We ran GGA-PBE on orthorhombic WVO$_{4}$(0 1 0) in Cmmm, orthorhombic (6.9 Å film) and found that its WF is 5.22 eV.

When monoclinic PdNiGe$_{2}$(0 1 0) in P2$_{1}$/m, monoclinic (5.2 Å film) is calculated with vdW-DF, the WF is 4.33 eV.

When orthorhombic Nb$_{2}$AsP(1 0 0) in Pmm2, orthorhombic (15.2 Å film) is calculated with optB88-vdW, the WF is 4.82 eV.

Experimentally, the (10-10) surface of Ru (P63/mmc) has a work function of 4.6 eV (single crystal, (10-10) face, recommended from several methods). We ran GGA-PBEsol on elemental ruthenium(10$\bar{1}$0) (11.7 Å film) and found that its WF is 4.91 eV.

When B2 CoFe(1 1 0) (6.0 Å film) is calculated with GGA-PBE, the WF is 4.83 eV.

When tetragonal SrGa$_{4}$(1 0 0) in I4/mmm, tetragonal (4.4 Å film) is calculated with PBE+D3(BJ), the WF is 3.84 eV.

We ran revPBE on monoclinic niobium diarsenide(1 0 0) in C2/m, monoclinic (4.1 Å film) and found that its WF is 4.91 eV.

We ran revPBE on cubic YAuPb(1 1 0) in F$\bar{4}$3m, cubic (7.1 Å film) and found that its WF is 3.88 eV.

We ran GGA-PBEsol on a neutral vacant hafnium site in a sheet of HfZrSnSe$_{6}$ (36-atom cell) and found that its WF is 6.01 eV.

We ran GGA-PBEsol on a (100)-oriented film of AgCuIn$_{4}$ (about 10 Å thick, with Al for the outermost In) and found that its WF is 4.19 eV.

In the lab, InP (F-43m) shows a work function of 4.65 eV ((110) face). We ran rSCAN on rock-salt indium monophosphide(1 1 0) (7.7 Å film) and found that its WF is 4.95 eV.

When the (100) surface of MnP-type PdSi in Pnma (13.9 Å film) is calculated with r²SCAN, the WF is 4.97 eV.

We ran GGA-PBEsol on the (010) surface of ZrP2 in Pnma (5.2 Å film) and found that its WF is 4.20 eV.

We ran GGA-PBE on tetragonal niobium monophosphide(1 1 0) in I4$_{1}$md, tetragonal (5.9 Å film) and found that its WF is 3.83 eV.

When monoclinic W$_{3}$Mo$_{2}$(1 1 0) in C2/m, monoclinic (4.2 Å film) is calculated with GGA-PBEsol, the WF is 4.37 eV.

When a nanosheet of MoReS$_{4}$ is calculated with r²SCAN, the WF is 4.62 eV.